Calculated properties

| Compound | Space group | Case | Method | Volume per atom [Å³/atom] | observed |
|---|---|---|---|---|---|
| TlVF8 | Amm2 | +1% uniaxial strain along [001] | HSE06 | 14 | - |
| BiPOS2 | P4/nmm | at 2 GPa | vdW-DF2 | 20 | - |
| C18H12N4 | P-1 | at 2 GPa | PET-OMAD-S+D3(BJ) (machine-learned potential) | 9 | C18H12N4 (P-1) at ambient pressure: volume = 11.19 Å³/atom (295 K, diffraction) |
| kesterite Cu2ZnGeTe4 | - | at 3 GPa | PET-OMAD-S (machine-learned potential) | 25 | - |
| C4H10N2O4 | P212121 | at 8 GPa | HSE06+D3(BJ) | 7 | C4H10N2O4 (P212121) at ambient pressure: volume = 8.11 Å³/atom (diffraction) |
| Ti5FeSn2O | Cm | - | r2SCAN | 16 | - |
| YNi2TaO6 | R3 | - | HSE06 | 11 | - |
| orthorhombic MnAl6 | - | [001] axis strained uniaxially by -1.5% | r2SCAN | 15 | - |